1. intermetallic MgRhCu (Imma): r²SCAN volume per atom 14.8 Å^3/atom
2. Ca₂Mg₂In₂N (calcium magnesium indium nitride) (I4₁/amd): r²SCAN volume per atom 21.4 Å^3/atom
3. intermetallic Sr₂Ag₄Zn (P2₁/m): r²SCAN volume per atom 24.4 Å^3/atom
4. TaSe3 (P21/m): r²SCAN+rVV10 volume per atom 21.3 Å^3/atom
5. CaAgAs (calcium silver arsenide) (P6₃mc): r²SCAN volume per atom 22.1 Å^3/atom; vs experimental value: CaAgAs (P-62m): volume 21.32 Å³/atom (diffraction)
6. Li3Cu2Ge2 (R-3m): r²SCAN volume per atom 13.5 Å^3/atom
7. K₂Pd₃NpS₆ (potassium palladium neptunium sulfide) (Fmmm): r²SCAN volume per atom 24.1 Å^3/atom
8. NaFr₂At (P4/mmm): r²SCAN+rVV10 volume per atom 61.7 Å^3/atom
9. La₂Ni₃ZnSi₄ (lanthanum nickel zinc silicide) (P-4m2): r²SCAN volume per atom 16.5 Å^3/atom
10. TcCs₂I₂Br₄ (I4/mmm): r²SCAN+rVV10 volume per atom 36.0 Å^3/atom
11. Ti2V2Ga (C2/m): r²SCAN volume per atom 15.4 Å^3/atom
12. intermetallic Mg₅HfIn₆ (Immm): r²SCAN volume per atom 22.1 Å^3/atom
13. K₂MnSnCl₆ (potassium manganese tin chloride) (P-1): r²SCAN+U+rVV10 volume per atom 27.6 Å^3/atom
14. intermetallic Y₂Ga₃Al₂ (Cmcm): r²SCAN volume per atom 20.0 Å^3/atom
15. intermetallic Sr₄NiAu (C2/c): r²SCAN volume per atom 35.2 Å^3/atom
16. Rb₂BiNpO₆ (rubidium bismuth neptunium oxide) (Fm-3m): r²SCAN volume per atom 16.6 Å^3/atom
17. AuBe5-type Ni₅U: r²SCAN volume per atom 12.6 Å^3/atom
18. Ba8In2Bi (C2/m): r²SCAN volume per atom 48.3 Å^3/atom
19. HgScBr₃ (mercury scandium bromide) (R-3): r²SCAN+rVV10 volume per atom 34.5 Å^3/atom
20. TlAgBiBr₆ (thallium silver bismuth bromide) (P-31c): r²SCAN+rVV10 volume per atom 32.6 Å^3/atom
21. magnetoplumbite-type Fe₁₂BaO₁₉: r²SCAN+U volume per atom 11.0 Å^3/atom; vs experimental value: volume 10.75 Å³/atom (diffraction)
22. intermetallic Hf₂NbAl (P4/mmm): r²SCAN volume per atom 19.5 Å^3/atom
23. intermetallic Mg₂Au₄Ga (C2/m): r²SCAN volume per atom 18.7 Å^3/atom
24. Ca₂ScUS₆ (calcium scandium uranium sulfide) (P2₁/c): r²SCAN volume per atom 23.1 Å^3/atom